First-principles data

PBE+D3(BJ) gives Sb2SeSTe (space group P2/m) a lattice constant a of 7.037 Å, a lattice constant b of 4.063 Å and a lattice constant c of 9.753 Å.

In experiments on WCa3O6 (P21/c), a = 5.54, b = 5.79 Å (powder XRD, on the paper's own axes). r2SCAN meta-GGA gives double perovskite WCa₃O₆ a lattice constant a of 5.545 Å, a lattice constant b of 5.834 Å, a lattice constant c of 9.719 Å and a β of the conventional cell of 124.5 °.

r2SCAN meta-GGA gives hexagonal CuAl (space group P6₃/mmc) a lattice constant a of 2.742 Å and a lattice constant c of 8.110 Å.

DFT (PBEsol) predicts that monoclinic ordered Ga₀.₆Al₀.₄P₀.₄As₀.₆ (space group Cm) has a lattice constant a of 6.826 Å, a lattice constant b of 3.958 Å, a lattice constant c of 16.25 Å, a density of 4.201 g/cm³, a mean distance to the nearest neighbour of 2.400 Å and a mean distance from Ga to its 4 nearest neighbours of 2.420 Å.

DFT (PBEsol) predicts that Ga substituting for Si in hexagonal TaSi₂ (5.56% Ga) has a lattice constant a of 4.771 Å, a lattice constant c of 6.578 Å, a mean distance from the doped site to its 14 nearest neighbours of 2.851 Å and a change in volume per atom of 0.628 %.

DFT (PBE) predicts that Ge3Si7 (space group R3m) has a lattice constant a of 3.920 Å and a lattice constant c of 47.99 Å.

DFT (PBE) predicts that N substituting for O (2-fold site) in monoclinic InCu₂LaO₄ (space group C2/m) (under +2% of biaxial strain in the (001) plane (on the ordered crystal's own axes), 6.25% N) has a lattice constant a of 11.92 Å, a lattice constant b of 3.716 Å, a lattice constant c of 6.142 Å, a mean distance from the doped site to its nearest neighbour of 1.784 Å and a change in volume per atom of -0.030 %.

r2SCAN meta-GGA gives InGaAlSb3 (space group P3m1) a lattice constant a of 4.450 Å and a lattice constant c of 10.90 Å.